Computed values

1. MgRh2NiC (P4/mmm): WC volume 12.3 Å³ per atom
2. Al2BP3 (P3m1), +2% [0001] uniaxial strain: WC volume 17.7 Å³ per atom
3. Ca3MgRh4N4 (I-42m): PBEsol volume 14.9 Å³ per atom
4. BaCaOSe (P63mc): LDA volume 25.8 Å³ per atom
5. hexagonal diamond Si, -0.75% (0001) biaxial strain: rMS-RPBEl volume 20.1 Å³ per atom; vs measured: unstrained Si (Fd-3m): volume 20.02 Å³/atom (diffraction)
6. AgY2 (P4/mmm): r2SCAN volume 27.1 Å³ per atom
7. CaBiS3 (C2/m): HSE06 volume 27.4 Å³ per atom
8. 9R-BaRuO3 (R-3m), +0.8% [0001] uniaxial strain: PET-MAD-S 1.6 (machine-learned potential) volume 13.8 Å³ per atom; vs measured: unstrained BaRuO3 (R-3m): volume 13.78 Å³/atom (diffraction)
9. Pb2SiC3 (P3m1): PET-MAD-S 1.6 (machine-learned potential) volume 16.3 Å³ per atom
10. LiAl2 (Fm-3m): LDA volume 16.9 Å³ per atom
11. weberite-type Y3TaO7 (C2221): PBEsol volume 13.1 Å³ per atom; vs measured: volume 13.17 Å³/atom (diffraction)
12. VRuCoSi3 (R3m): r2SCAN volume 14.0 Å³ per atom
13. BaSnS3 (C2/m): rev-vdW-DF2 volume 26.6 Å³ per atom
14. SrHgIn2Ge (I4mm): HSE06 volume 26.9 Å³ per atom
15. Sc8SiC5 (I-4): HSE06 volume 15.0 Å³ per atom
16. ScZr3Ga2 (P-4m2): MACE-MPA-0 (machine-learned potential) volume 20.8 Å³ per atom